Within PET-OMAD-S (machine-learned potential), tetragonal MgZr₂Pt (P4mm, no. 99) is found to have a compression modulus of 92 GPa. Within HSE06+D3(BJ), TaS2 (C2/m) is found to have an average volume per atom of 18.2 Å³ per atom. Measurements on TaS2 (Fmm2) find a volume of 35.06 Å³/atom (diffraction). monoclinic Si₈C₂Sn₃Ge₃ (C2, no. 5) was studied in r2SCAN, where its density equals 4.288 g/cm^3, its mean nearest-neighbour distance equals 2.195 Å, its lattice parameter a equals 7.635 Å, its b equals 10.80 Å, its c lattice constant equals 7.726 Å and its β (conventional cell) equals 90.12 °. Within PBEsol, Ba_Sr in monoclinic Sr₂Ca₃LaTe₆ (C2/m, no. 12) (1 of 6 replaced) is found to have a density of states within about 0.4 eV of the Fermi energy of 0.281 states/eV per atom.